{"compound": "tetragonal TlSe", "method": "PBEsol", "remark": "without LO-TO splitting", "highest Γ-point phonon frequency [1/cm]": 190}
{"compound": "In2PAs", "space_group": "P-4m2", "system": "-0.8% biaxial strain in the (110) plane", "method": "PET-MAD-S 1.6+D3(BJ) (machine-learned potential)", "remark": "without LO-TO splitting", "highest Γ-point phonon frequency [1/cm]": 303}
{"compound": "BiTe", "space_group": "Fm-3m", "measured": "BiTe (P-3m1): highest zone-centre phonon 128 cm⁻¹ (film, Raman at room temperature)", "method": "LDA", "remark": "without LO-TO splitting", "highest Γ-point phonon frequency [1/cm]": 107}
{"compound": "B2 PdCu", "space_group": "Pm-3m", "method": "MACE-MPA-0 (machine-learned potential)", "remark": "without LO-TO splitting", "highest Γ-point phonon frequency [1/cm]": 197}
{"compound": "gamma-TiCu", "method": "PBEsol", "remark": "without LO-TO splitting", "highest Γ-point phonon frequency [1/cm]": 310}
{"compound": "ordered Si0.5Sn0.5", "space_group": "Pmma", "system": "(100) biaxial strain, ε = -3.6%", "method": "GFN1-xTB (tight binding)", "remark": "without LO-TO splitting", "highest Γ-point phonon frequency [1/cm]": 474}
{"compound": "TiSnS4", "space_group": "P-3m1", "system": "(0001) biaxial strain, ε = +1.6%", "method": "LDA", "remark": "without LO-TO splitting", "highest Γ-point phonon frequency [1/cm]": 365}
{"compound": "Cu3TeS3Cl", "space_group": "R3m", "measured": "highest zone-centre phonon 359 cm⁻¹ (powder, Raman)", "method": "PBEsol", "remark": "without LO-TO splitting", "highest Γ-point phonon frequency [1/cm]": 352}
{"compound": "SrAu5", "space_group": "P6/mmm", "method": "PBE", "remark": "without LO-TO splitting", "highest Γ-point phonon frequency [1/cm]": 166}
{"compound": "zinc-blende InSb", "space_group": "F-43m", "system": "-0.5% uniaxial strain along [111]", "measured": "unstrained InSb (zinc blende, F-43m): highest zone-centre phonon 180 cm⁻¹ (Raman spectroscopy)", "method": "PBE+D3", "remark": "without LO-TO splitting", "highest Γ-point phonon frequency [1/cm]": 171}
{"compound": "Hf4Pt3NiGe4", "space_group": "R3m", "method": "MACE-MPA-0 (machine-learned potential)", "remark": "without LO-TO splitting", "highest Γ-point phonon frequency [1/cm]": 226}
{"compound": "TlScTi2S6", "space_group": "Pmm2", "method": "PET-OMat-S (machine-learned potential)", "remark": "without LO-TO splitting", "highest Γ-point phonon frequency [1/cm]": 422}
{"compound": "CdZnSeTe", "space_group": "P3m1", "system": "+1.6% uniaxial strain along [11-20]", "method": "Stillinger-Weber (force field)", "remark": "without LO-TO splitting", "highest Γ-point phonon frequency [1/cm]": 300}
{"compound": "CsCu2Br3", "space_group": "Cmcm", "system": "constrained to the CsCu2I3 lattice", "method": "PET-OMat-S (machine-learned potential)", "remark": "without LO-TO splitting", "highest Γ-point phonon frequency [1/cm]": 162}
{"compound": "Sr2PdO3", "space_group": "Immm", "system": "(001)-plane biaxial strain: +3.6%, cell clamped out of plane", "method": "PBE", "remark": "without LO-TO splitting", "highest Γ-point phonon frequency [1/cm]": 506}
{"compound": "chalcopyrite AgAlSe2", "system": "(110) biaxial strain, ε = +3%", "method": "PBE+D3(BJ)", "remark": "without LO-TO splitting", "highest Γ-point phonon frequency [1/cm]": 350}